Computed values

FePO4 (#63) by DFT-PBEsol (remark: not the ground state) → D_calc 3.875 g/cm3, average nearest-neighbor distance 1.603 Å, cell parameter a 5.269 Å, b-axis length 7.808 Å, unit cell dimension c 6.283 Å, mean bond length between the Fe site and its 6 nearest neighbours 2.029 Å; vs experimental value: density 3.84 g/cm³ (FePO4-II (high-pressure phase)), a = 5.231, b = 7.774, c = 6.333 Å (neutron powder diffraction, on the paper's own axes)
dolomite-type CaB2SnO6 by DFT-r2SCAN → D_calc 4.147 g/cm3, average nearest-neighbor distance 1.547 Å, cell parameter a 4.878 Å, unit cell dimension c 16.11 Å, mean bond length between the Ca site and its 6 nearest neighbours 2.379 Å; vs experimental value: density 4.2 g/cm³ (nordenskiöldine), a = 4.86, c = 15.95 Å
AuBS2 (#122) by DFT-PBE → D_calc 6.954 g/cm3, average nearest-neighbor distance 2.101 Å, cell parameter a 5.367 Å, unit cell dimension c 9.015 Å
CoCrF4 (#65) by DFT-PBE → D_calc 4.255 g/cm3, average nearest-neighbor distance 2.015 Å, cell parameter a 6.603 Å, b-axis length 6.698 Å, unit cell dimension c 3.299 Å, mean bond length between the Cr site and its 6 nearest neighbours 2.043 Å
GaAlS3 (Cm) by DFT-PBEsol → D_calc 3.405 g/cm3, average nearest-neighbor distance 2.292 Å, cell parameter a 15.36 Å, b-axis length 3.605 Å, unit cell dimension c 6.963 Å, interaxial angle β in the conventional cell 102.7 deg
BaPbSn2O6 (#123) by DFT-PBE → D_calc 7.894 g/cm3, average nearest-neighbor distance 2.240 Å, cell parameter a 4.148 Å, unit cell dimension c 8.287 Å, mean bond length between the Sn site and its 6 nearest neighbours 2.073 Å
PbCuTe2 (#123) by DFT-r2SCAN → D_calc 7.760 g/cm3, average nearest-neighbor distance 2.978 Å, cell parameter a 4.347 Å, unit cell dimension c 5.956 Å, mean bond length between the Te site and its 6 nearest neighbours 3.042 Å
TiMo3Se8 (#187) by rVV10 → D_calc 6.180 g/cm3, average nearest-neighbor distance 2.575 Å, cell parameter a 3.397 Å, unit cell dimension c 26.01 Å, mean bond length between the Se site and its 3 nearest neighbours 2.575 Å
CaSn3O4 (Cm) by rev-vdW-DF2 → D_calc 5.569 g/cm3, average nearest-neighbor distance 2.172 Å, cell parameter a 4.945 Å, b-axis length 4.692 Å, unit cell dimension c 11.92 Å, interaxial angle β in the conventional cell 97.30 deg
Mg6CuS7 (#166) by DFT-PBE → D_calc 2.952 g/cm3, average nearest-neighbor distance 2.585 Å, cell parameter a 3.670 Å, unit cell dimension c 62.77 Å, mean bond length between the Cu site and its 6 nearest neighbours 2.518 Å
MgSiN2 (#160) by DFT-PBE → D_calc 3.015 g/cm3, average nearest-neighbor distance 1.794 Å, cell parameter a 3.098 Å, unit cell dimension c 15.98 Å, d_avg (Si site to first-shell neighbours) 1.645 Å; vs experimental value: MgSiN2 (Pna21): density 3140 kg/m³ (ceramic, 300 K)
MnLi (Pm-3m) by DFT-PBE → D_calc 3.531 g/cm3, average nearest-neighbor distance 2.664 Å, cell parameter a 3.076 Å, mean bond length between the Li site and its 8 nearest neighbours 2.664 Å
TiGe (#216) by DFT-PBEsol → D_calc 4.185 g/cm3, average nearest-neighbor distance 2.495 Å, cell parameter a 5.762 Å, minimum pair distance r_min around Ti sites 2.495 Å; vs experimental value: TiGe (orthorhombic, Pmm2): density 5.86 g/cm³
Cs2Au2Zr2PN3 (#42) by DFT-PBEsol → D_calc 5.787 g/cm3, average nearest-neighbor distance 2.253 Å, cell parameter a 7.133 Å, b-axis length 8.776 Å, unit cell dimension c 16.78 Å, mean bond length between the Cs site and its 2 nearest neighbours 2.937 Å
CsCu2Cl3 (#63) by DFT-PBEsol → D_calc 3.979 g/cm3, average nearest-neighbor distance 2.484 Å, cell parameter a 9.701 Å, b-axis length 12.24 Å, unit cell dimension c 5.151 Å, d_avg (Cl site to first-shell neighbours) 2.347 Å; vs experimental value: a = 9.498, b = 11.887, c = 5.594 Å (diffraction, on the paper's own axes)
Ag4Sn (#68) by DFT-PBE → D_calc 8.676 g/cm3, average nearest-neighbor distance 2.815 Å, cell parameter a 5.770 Å, b-axis length 14.48 Å, unit cell dimension c 5.040 Å, mean bond length between the Sn site and its 4 nearest neighbours 2.815 Å; vs experimental value: Ag4Sn (Mg type (hP2), P63/mmc): density 10 g/cm³
ZrGeSi2O8 (C2), C2 order with 50% unlike pairs by DFT-PBEsol → D_calc 2.818 g/cm3, average nearest-neighbor distance 1.681 Å, cell parameter a 16.61 Å, b-axis length 7.408 Å, unit cell dimension c 7.433 Å, interaxial angle β in the conventional cell 116.2 deg
RuCo (#166) by DFT-PBEsol (remark: not the ground state) → D_calc 11.21 g/cm3, average nearest-neighbor distance 2.540 Å, cell parameter a 2.578 Å, unit cell dimension c 12.35 Å, mean bond length between the Ru site and its 12 nearest neighbours 2.559 Å
Al3GaO6 (R3) by DFT-PBEsol → D_calc 4.623 g/cm3, average nearest-neighbor distance 1.874 Å, cell parameter a 4.835 Å, unit cell dimension c 13.13 Å, mean bond length between the Al site and its 6 nearest neighbours 1.922 Å
LiGaHf2O6 (#25) by DFT-PBEsol → D_calc 6.647 g/cm3, average nearest-neighbor distance 1.987 Å, cell parameter a 3.410 Å, b-axis length 7.912 Å, unit cell dimension c 4.904 Å, mean bond length between the Ga site and its 8 nearest neighbours 2.278 Å
TaRu3 (R-3m) by DFT-PBE → D_calc 13.58 g/cm3, average nearest-neighbor distance 2.699 Å, cell parameter a 5.553 Å, unit cell dimension c 19.95 Å, minimum pair distance r_min around Ru sites 2.691 Å
fcc Ni by DFT-PBEsol → D_calc 9.366 g/cm3, average nearest-neighbor distance 2.451 Å, cell parameter a 3.466 Å, mean bond length between the Ni site and its 12 nearest neighbours 2.451 Å; vs experimental value: density 8.9 g/cm³ (cubic, 293 K), a = 3.52 Å
tetragonal PbTiO3 (P4mm) by DFT-r2SCAN (remark: doubtful) → D_calc 7.712 g/cm3, unit cell dimension c 4.364 Å, minimum pair distance r_min around Pb sites 2.496 Å; vs experimental value: density 7.9 g/cm³ (single crystal), a = 3.904, c = 4.151 Å (tetragonal)
AuInAl (#216) by DFT-PBE → D_calc 8.696 g/cm3, average nearest-neighbor distance 2.759 Å, cell parameter a 6.372 Å, mean bond length between the In site and its 4 nearest neighbours 2.759 Å
SnTeClI (Cm) by PBE+D3(BJ) → D_calc 4.850 g/cm3, average nearest-neighbor distance 2.855 Å, cell parameter a 14.88 Å, b-axis length 4.121 Å, unit cell dimension c 18.35 Å, interaxial angle β in the conventional cell 95.78 deg
Ta4WS8 (#164) by PBE+D3(BJ) → D_calc 8.661 g/cm3, average nearest-neighbor distance 2.461 Å, cell parameter a 3.276 Å, unit cell dimension c 24.01 Å, mean bond length between the W site and its 6 nearest neighbours 2.474 Å
CuSi4 (#68) by DFT-PBEsol → D_calc 4.088 g/cm3, average nearest-neighbor distance 2.416 Å, cell parameter a 5.394 Å, b-axis length 9.861 Å, unit cell dimension c 5.372 Å, mean bond length between the Cu site and its 8 nearest neighbours 2.419 Å
Pb5C4Ge (R3m) by rev-vdW-DF2 → D_calc 9.252 g/cm3, average nearest-neighbor distance 2.237 Å, cell parameter a 3.342 Å, unit cell dimension c 64.38 Å, d_avg (Pb site to first-shell neighbours) 2.903 Å
TiSeTe (#187) by rev-vdW-DF2 → D_calc 5.775 g/cm3, average nearest-neighbor distance 2.685 Å, cell parameter a 3.581 Å, unit cell dimension c 13.17 Å, mean bond length between the Ti site and its 6 nearest neighbours 2.685 Å; vs experimental value: TiSeTe (CdI2 type, P-3m1): density 5.79 g/cm³ (X-ray diffraction)
TiP (P63/mmc) by DFT-PBE → D_calc 4.223 g/cm3, average nearest-neighbor distance 2.465 Å, cell parameter a 3.496 Å, unit cell dimension c 11.71 Å, mean bond length between the P site and its 6 nearest neighbours 2.495 Å; vs experimental value: density 4.08 g/cm³ (crystal or theoretical maximum density), a = 3.487 Å (room-temperature form, similar to NiAs)
Ti3C2Sn MAX phase (P63/mmc) by DFT-r2SCAN → D_calc 5.958 g/cm3, average nearest-neighbor distance 2.261 Å, cell parameter a 3.140 Å, unit cell dimension c 18.69 Å, mean bond length between the Sn site and its 12 nearest neighbours 3.050 Å; vs experimental value: density 5.95 g/cm³ (theoretical density from lattice parameters), a = 3.14, c = 18.65 Å (312 MAX phase)
PtCo2GaAl2 (#65) by DFT-PBE → D_calc 9.380 g/cm3, average nearest-neighbor distance 2.509 Å, cell parameter a 4.024 Å, b-axis length 11.86 Å, unit cell dimension c 3.240 Å, mean bond length between the Co site and its 14 nearest neighbours 2.727 Å